DFT results

Task: estimate the DFT (LDA) result for trigonal zirconium titanium sulfide (ZrTiS₄) (P3̄m1) (-1.2% (0001) biaxial strain).
Answer: frequency of the lowest Γ-point optical mode (negative values denote imaginary frequencies) 43.45 cm⁻¹

Task: estimate the rev-vdW-DF2 result for orthorhombic niobium tungsten rhenium sulfide (NbW₂ReS₈) (Pmm2) (uniaxial strain ε = +0.8% along [001]).
Answer: maximum first-shell bond length around rhenium 2.404 angstrom and average transverse strain -0.160 %

Experiment gives SbI3 (R-3) a band gap of 2.3 eV.
Q: What does GW (G0W0 from PBE) give for rhombohedral SbI3 (R-3)?
A: The calculated bandgap is 2.74 eV.

Q: What does DFT-PBE give for SnPbSi4Ge6 (C222)?
A: The mean atomic volume is 24.9 Å^3/atom.

Task: estimate the DFT (LDA) result for tetragonal LaVO₄ (remark: doubtful).
Answer: hole conductivity effective mass (directional harmonic mean) 1.448 m₀

Q: What does SCAN give for tetragonal GeSiO₄ (I4₁md) (lattice fixed to that of SnSiO₄)?
A: The hole conductivity effective mass (directional harmonic mean) is 1.477 m₀.

Experiment gives Al2SiO5 (Pnma) a band gap of 9.1 eV (single crystal, XPS valence edge plus core-level electron energy loss onset).
Q: What does hybrid DFT (HSE06) give for monoclinic Al₂SiO₅ (C2/c)?
A: The calculated bandgap is 8.01 eV.

Measurements on ZnGeN2 (Pna21) find a volume of 11.40 Å³/atom (diffraction).
Task: estimate the PET-OMAD-S (machine-learned potential) result for ZnGeN2 (Ima2).
Answer: mean atomic volume 13.3 Å^3/atom